We ran PBEsol on tetragonal ordered Sn0.5Ge0.5Te [P4/mmm, tetragonal] and found that its length of lattice vector a is 4.309 Å, its lattice constant c is 6.098 Å, its D_calc is 6.548 g/cm3, its average distance from each atom to its closest neighbor is 3.047 Å and its min. internuclear distance is 3.047 Å.
We ran PBEsol on a P-for-As substitution in rhombohedral ordered In0.5Al0.5As0.5Sb0.5 [R3m, rhombohedral] (1 out of 7) and found that its length of lattice vector a is 4.293 Å, its lattice constant c is 21.30 Å, its average nearest-neighbor distance at the 4-coordinate dopant site is 2.510 Å and its atomic volume change ΔΩ/Ω0 is -0.729 %.
When trigonal ordered WS0.5Te1.5 [P3m1, trigonal] is calculated with rev-vdW-DF2, the length of lattice vector a is 3.438 Å and the lattice constant c is 13.67 Å.
We ran PBE on Cr3Si-type Mo3Si and found that its length of lattice vector a is 4.907 Å. In the lab, Mo3Si (Pm-3n) shows a = 4.89 Å (cubic).
We ran PBEsol on Sc [Fm-3m] and found that its length of lattice vector a is 4.549 Å, its D_calc is 3.173 g/cm3, its average distance from each atom to its closest neighbor is 3.216 Å and its Sc–neighbour distance averaged over the 12 closest atoms is 3.216 Å. Experimentally, it has a = 4.541 Å (diffraction). Experimentally, Sc (hex, P63/mmc) has a density of 2.99 g/cm³.
When a Cl-for-S substitution (6-fold site) in monoclinic Cs1 S2 Sb1 [P21/c, monoclinic] (6.25% Cl substitution) is calculated with PBE, the length of lattice vector a is 8.063 Å, the cell length b is 9.867 Å, the lattice constant c is 7.334 Å, the average nearest-neighbor distance at the 2-coordinate dopant site is 3.239 Å and the atomic volume change ΔΩ/Ω0 is 1.737 %.
We ran PBEsol on Pb substituting for In (site 3 of 3) in In7Bi [P-6m2] (4.76% Pb) (remark: doubtful: differences from other cells or methods may come from unequal k-meshes, smearings or other settings) and found that its length of lattice vector a is 6.772 Å, its lattice constant c is 5.392 Å, its average nearest-neighbor distance at the 12-coordinate dopant site is 3.377 Å and its atomic volume change ΔΩ/Ω0 is 0.889 %.
When Bi substituting for Te (site 2 of 4) in InGa3Te4 [P3m1] (1 in 16) is calculated with PBE+D3(BJ), the length of lattice vector a is 4.136 Å, the lattice constant c is 16.71 Å, the average nearest-neighbor distance at the 3-coordinate dopant site is 2.887 Å and the atomic volume change ΔΩ/Ω0 is -0.360 %.
When a Se-for-Te substitution (next to 3 W) in hexagonal ordered W0.5Mo0.5Te2 [P-6m2, hexagonal] (1 out of 16) is calculated with rVV10, the length of lattice vector a is 3.581 Å, the lattice constant c is 14.21 Å, the average nearest-neighbor distance at the 3-coordinate dopant site is 2.591 Å and the atomic volume change ΔΩ/Ω0 is -1.120 %.
When a N-for-S substitution (site 1 of 5) in triclinic ordered HfSnSe1.5S2.5 [P1, triclinic] (1 out of 10) is calculated with PBE+D3(BJ), the length of lattice vector a is 3.659 Å, the cell length b is 6.363 Å, the lattice constant c is 12.30 Å, the average nearest-neighbor distance at the 3-coordinate dopant site is 2.064 Å and the atomic volume change ΔΩ/Ω0 is -3.131 %.
We ran PBEsol on WMo3 [Cmmm] and found that its length of lattice vector a is 3.138 Å, its cell length b is 4.437 Å and its lattice constant c is 8.882 Å.
When monoclinic Al3 As7 Ga4 [Cm, monoclinic] is calculated with PBEsol, the length of lattice vector a is 6.967 Å, the cell length b is 4.022 Å and the lattice constant c is 23.10 Å.
We ran r2SCAN on monoclinic Cu2 Na2 O6 Te1 [C2/m, monoclinic] and found that its length of lattice vector a is 5.774 Å, its cell length b is 8.648 Å and its lattice constant c is 5.943 Å. When it is measured, a = 5.702, b = 8.657, c = 5.939 Å (295 K, neutron powder diffraction, on the paper's own axes).
We ran PBEsol on Mo3TlTe3 [P63/m] and found that its length of lattice vector a is 9.390 Å and its lattice constant c is 4.560 Å. Measurements on it find a = 9.428, c = 4.583 Å.
When an O-for-F substitution (site 1 of 4) in monoclinic Ca1 F4 Pb1 [P21/m, monoclinic] (6.25% O substitution) is calculated with PBEsol, the length of lattice vector a is 6.156 Å, the cell length b is 3.725 Å, the lattice constant c is 7.281 Å, the average nearest-neighbor distance at the 3-coordinate dopant site is 2.334 Å and the atomic volume change ΔΩ/Ω0 is -1.511 %.
When rhombohedral Pb1 Se2 Sn1 [R-3m, rhombohedral] is calculated with LDA, the length of lattice vector a is 4.209 Å and the lattice constant c is 20.81 Å.
When Bi substituting for S (site 1 of 6) in WMo3S6Se2 [Pm] (8.33% Bi) is calculated with PBE+D3(BJ), the length of lattice vector a is 5.526 Å, the cell length b is 3.192 Å, the lattice constant c is 12.53 Å, the average nearest-neighbor distance at the 3-coordinate dopant site is 2.870 Å and the atomic volume change ΔΩ/Ω0 is 2.867 %.
We ran PBE on MgCd2ZnS2O2 [Amm2] and found that its length of lattice vector a is 3.811 Å, its cell length b is 8.785 Å, its lattice constant c is 9.359 Å, its D_calc is 4.352 g/cm3, its average distance from each atom to its closest neighbor is 2.145 Å and its min. internuclear distance is 1.978 Å.
When B substituting for C (next to 1 Si) in Sn2Si3C2Ge3 [P1] (1 in 6) is calculated with PBE, the length of lattice vector a is 3.698 Å, the cell length b is 5.483 Å, the lattice constant c is 10.06 Å, the ⟨dNN⟩ at the dopant site is 1.979 Å and the atomic volume change ΔΩ/Ω0 is 0.536 %.
When orthorhombic Ta1 W1 [Cmmm, orthorhombic] is calculated with r2SCAN, the length of lattice vector a is 3.222 Å, the cell length b is 4.633 Å and the lattice constant c is 4.515 Å.
We ran PBEsol on monoclinic Al2 Mg3 N4 [C2/c, monoclinic] and found that its length of lattice vector a is 9.869 Å, its cell length b is 7.266 Å and its lattice constant c is 5.430 Å.
We ran PBE on rhombohedral ordered In0.5Ga0.5Bi [R-3m, rhombohedral] and found that its length of lattice vector a is 4.310 Å, its lattice constant c is 21.72 Å, its D_calc is 8.591 g/cm3, its average distance from each atom to its closest neighbor is 3.031 Å and its min. internuclear distance is 2.981 Å.
We ran PBEsol on tetragonal ordered In0.5Al0.5Bi [P-4m2, tetragonal] and found that its length of lattice vector a is 4.609 Å and its lattice constant c is 6.571 Å.
When a Co-for-In substitution in rhombohedral ordered In0.5Ga0.5Se [R3m, rhombohedral] (1 out of 7) is calculated with PBE+D3(BJ), the length of lattice vector a is 3.885 Å, the lattice constant c is 23.98 Å, the average nearest-neighbor distance at the 4-coordinate dopant site is 2.340 Å and the atomic volume change ΔΩ/Ω0 is -2.028 %.